DFT results

DFT-PBE gives wurtzite aluminium antimonide (remark: without LO-TO splitting) a highest-frequency Γ mode without LO–TO splitting of 311 1/cm. When AlSb (F-43m) is measured, the highest zone-centre phonon is 319 cm⁻¹ (infrared reststrahlen reflectivity).
DFT-PBEsol predicts that CoCuGeSi (space group Pm, No. 6) (-1.6% [010] uniaxial strain) has a V/N of 12.9 A^3/atom.
DFT-PBE gives a 2D form of ReSeTe (remark: without LO-TO splitting) a highest-frequency Γ mode without LO–TO splitting of 249 1/cm.
DFT (LDA) predicts that α-ditantalum carbide (space group P$\bar{3}$m1, No. 164) has a V/N of 13.4 A^3/atom. In experiments on it, the volume is 13.77 Å³/atom (293 K, diffraction).
DFT-r2SCAN predicts that a 2D form of ordered In$_{0.75}$Ga$_{0.25}$S (-0.5% in-plane biaxial strain) has an electron band mass of 0.30 m_e.
DFT-r2SCAN gives CdSnGe$_2$O$_7$ (space group C2, No. 5) (+1% [100] uniaxial strain) a distance from O to its farthest first-shell neighbor of 1.767 Å and a strain averaged over the two transverse directions of -0.349 %.
rVV10 gives W2MoO6 (space group P3m1) a calculated minimum direct band gap of 1.104 eV.
DFT-r2SCAN gives HfTi$_2$VO$_8$ (space group P2, No. 3) (under biaxial strain of +1.6% in the (010) plane) a highest spin magnetic moment among all atomic sites of 0.765 μ_B.
LAK gives W$_3$MoSe$_4$Te$_4$ (space group Pm, No. 6) (+1.2% [001]/[010] shear strain) (remark: doubtful: so small a gap may close between the k-points) a calculated bandgap energy of 0.03 eV.
DFT-PBE predicts that Zn2SeTe (space group R3m) (-3% biaxial strain in the (0001) plane) has an a of 4.093 Å, a length of lattice vector c of 21.03 Å, a crystal density of 5.508 g/cm3, a ⟨d$_{NN}$⟩ of 2.508 Å, a distance from tellurium to the closest atom in its first coordination shell of 2.590 Å and a distance from Te to its farthest first-shell neighbor of 2.665 Å.
DFT-PBEsol predicts that Al$_5$PAs$_3$Sb (space group R3m, No. 160) (remark: without LO-TO splitting) has a highest-frequency Γ mode without LO–TO splitting of 427 1/cm.
DFT-r2SCAN predicts that Mg$_2$Cu (space group Fddd, No. 70) (ε = +2% along [010], all other strain components zero) has a ⟨d$_{NN}$⟩ of 2.683 Å, a distance from magnesium to the closest atom in its first coordination shell of 2.707 Å and a distance from Mg to its farthest first-shell neighbor of 3.426 Å.
DFT-PBE gives Ir$_2$Pd (space group I4/mmm, No. 139) (-4.5% [001] uniaxial strain) a lowest Γ-point phonon frequency excluding acoustic modes (imaginary reported as negative) of 135.7 1/cm.
SevenNet-l3i5+D3(BJ) (machine-learned potential) gives rhombohedral tungsten disulphide (under biaxial strain of +1% in the (10$\bar{1}$0) plane) a lowest Γ-point phonon frequency excluding acoustic modes (imaginary reported as negative) of 241.9 1/cm.
HSE06@PBE gives cubic zirconium oxide a calculated bandgap energy of 5.47 eV. Experimentally, ZrO2 (Fm-3m) has a band gap of 5.8 eV (cubic fluorite, indirect).
PBE+D3 predicts that Hg$_2$Cd$_5$S$_6$Te (space group R3m, No. 160) has a lowest Γ-point phonon frequency excluding acoustic modes (imaginary reported as negative) of 15.00 1/cm.
SevenNet-l3i5 (machine-learned potential) gives ZrMoSe$_8$ (space group P422, No. 89) a lowest Γ-point phonon frequency excluding acoustic modes (imaginary reported as negative) of 43.76 1/cm.
DFT-PBE gives Zn3SeTe2 (space group P3m1) a calculated minimum direct band gap of 0.551 eV.
DFT-PBE predicts that kagome LuMn$_6$Sn$_6$ (space group P6/mmm, No. 191) has a magnetic moment per atom of 0.98 μB per atom.
DFT-r2SCAN gives WNb3Mo2C3 (space group P3m1) a V/N of 13.3 A^3/atom.
AM05 predicts that AuZn (space group R$\bar{3}$m, No. 166) has a V/N of 15.5 A^3/atom. In the lab, AuZn (Pm-3m) shows a volume of 16.23 Å³/atom (diffraction).
DFT-PBEsol predicts that TiNbO$_4$ (space group Pmma, No. 51) has a formation energy of -2.79 eV/atom.
WC predicts that RbLiCu$_2$Te$_2$ (space group P$\bar{3}$m1, No. 164) has a V/N of 23.8 A^3/atom.
DFT-PBEsol gives ordered Si$_{0.5}$Ge$_{0.5}$ (space group P$\bar{3}$m1, No. 164) a K$_0$ of 82 GPa.